[PBEsol] A15 V3Sb: density = 7.891 g/cm3, ⟨dNN⟩ = 2.507 Å, lattice parameter a = 4.871 Å, average nearest-neighbor distance at the 12-coordinate Sb site = 2.723 Å [experiment: a = 4.932 Å (A15)]
[PBE] wurtzite BN, at a pressure of 8 GPa: theoretical energy band gap = 5.14 eV [experiment: BN (hexagonal, P63/mmc) at ambient pressure: band gap = 6.0 eV (direct)]
[PET-OMAD-S (machine-learned potential)] cooperite (PtS), uniaxially strained by +3% along [001]: average volume per atom = 18.3 Å³ per atom [experiment: unstrained PtS (P42/mmc): volume = 18.36 Å³/atom (diffraction)]
[PBEsol] ScAlN2 [P3m1], -1.2% biaxial strain in the (0001) plane: lattice parameter a = 3.287 Å, unit cell dimension c = 5.203 Å, density = 3.409 g/cm3, ⟨dNN⟩ = 1.935 Å, shortest Al–neighbor distance in the first coordination shell = 1.882 Å, longest Al–neighbour distance in the first coordination sphere = 1.965 Å
[PET-MAD-S 1.6 (machine-learned potential)] cubic perovskite MgKF3: average volume per atom = 12.6 Å³ per atom [experiment: volume = 12.67 Å³/atom (diffraction)]
[PBEsol] B2 WTa: bulk elastic modulus = 265 GPa
[PET-OMAD-S (machine-learned potential)] cubic TiZr3C4 [Pm-3m, No. 221]: GH = 145.4 GPa, VRH Young's modulus = 356.4 GPa, highest phonon frequency at q = 0 for the cell used in the calculation = 564.5 cm^-1, energy relative to the composition-weighted average of ZrC and TiC in their Fm-3m forms = 66.79 meV per atom, Poisson's ratio (Voigt–Reuss–Hill average) = 0.225, polycrystalline longitudinal sound velocity = 8.038 km s⁻¹
[r²SCAN] SnSi3 [P3m1]: electronic DOS in a window of about ±0.2 eV centered on the Fermi energy = 0.072 states/eV per atom
[PBEsol] calcite-type MgCO3: GH = 67.17 GPa, VRH Young's modulus = 168.3 GPa, C11 = 257.0 GPa, C12 = 76.32 GPa, C13 = 60.77 GPa [experiment: shear modulus = 68 GPa (magnesite, single crystal, 298 K, isotropic average), Young's modulus = 169.7 GPa (magnesite), C11 = 259 GPa (magnesite), C12 = 82.9 GPa (Brillouin spectroscopy), C13 = 58.8 GPa (magnesite, 298 K)]
[GW (G₀W₀@PBE)] zinc-blende AlAs [F-43m]: theoretical smallest valence-to-conduction band gap at the same k-point = 2.706 eV [experiment: smallest direct gap = 3.02 eV (298 K, at zone centre)]
[r²SCAN] C15 Al2Sc (remark: doubtful: it includes the strain energy of another functional's geometry): E_f = -0.54 eV/atom [experiment: formation enthalpy = -141.6 kJ/mol (reaction calorimetry)]
[PBEsol] wurtzite AlN [P63mc], -1.5% uniaxial strain along [11-20]: lattice parameter a = 3.114 Å, unit cell dimension c = 5.004 Å, density = 3.272 g/cm3, ⟨dNN⟩ = 1.885 Å, shortest N–neighbor distance in the first coordination shell = 1.885 Å, longest N–neighbour distance in the first coordination sphere = 1.903 Å [experiment: unstrained AlN (P63mc): a = 3.112, c = 4.982 Å (300 K); unstrained AlN (cph, P63mc): density = 3.27 g/cm³ (from lattice parameter)]
[non-SCC DFTB (tight binding)] β-cristobalite SiO2 [I-42d, No. 122], +1.5% (001) biaxial strain: strain energy = 0.782 meV per atom, average in-plane normal stress (+ tensile, − compressive) = 0.593 GPa
[r²SCAN] rhombohedral InScN2 [R-3m, No. 166], +5.4% [0001]/[1-100] shear strain: effective mass of electrons = 0.70 mₑ
[r²SCAN] tetragonal WTaGe4 [P4/mmm, No. 123]: bulk elastic modulus = 176 GPa
[PET-OMat-S (machine-learned potential)] tetragonal AlGa2NAs2 [I-4m2, No. 119]: E_f = -0.20 eV/atom
[PBEsol] tetragonal AlIn2As3 [I-4m2, No. 119] (remark: doubtful: the gap is so narrow that the bands may be inverted): harmonic mean of the directional hole effective masses = 0.055 mₑ
[GW (G₀W₀@PBE)] rhombohedral TiBaO3 [R3m, No. 160], uniaxially strained by -3% along [0001]: theoretical energy band gap = 3.45 eV [experiment: TiBaO3 (P4mm): band gap = 3.2 eV (undoped)]
[PET-OMat-S (machine-learned potential)] HfNb2C [P63/mmc]: average volume per atom = 16.3 Å³ per atom
[PBEsol] cubic CaBr2 [Fm-3m, No. 225]: theoretical smallest valence-to-conduction band gap at the same k-point = 3.695 eV
[PBEsol] TiMoN [I41md]: c-axis resistivity–mean free path product = 19.92 10⁻¹⁶ Ω m², GH = 92.71 GPa, VRH Young's modulus = 240.9 GPa, C11 = 459.3 GPa, C12 = 202.1 GPa, C13 = 134.9 GPa
[PET-OMAD-S (machine-learned potential)] B2 NiAl [Pm-3m]: average volume per atom = 11.7 Å³ per atom [experiment: volume = 11.96 Å³/atom (diffraction)]
[PBEsol] B2 AlRu (remark: without LO-TO splitting): highest phonon wavenumber at q = 0 (without LO–TO splitting) = 322 cm^-1
[SevenNet-0 (machine-learned potential)] trigonal TiNb2C3 [P-3m1, No. 164]: frequency of the lowest Γ-point optical mode (negative values denote imaginary frequencies) = 99.25 cm^-1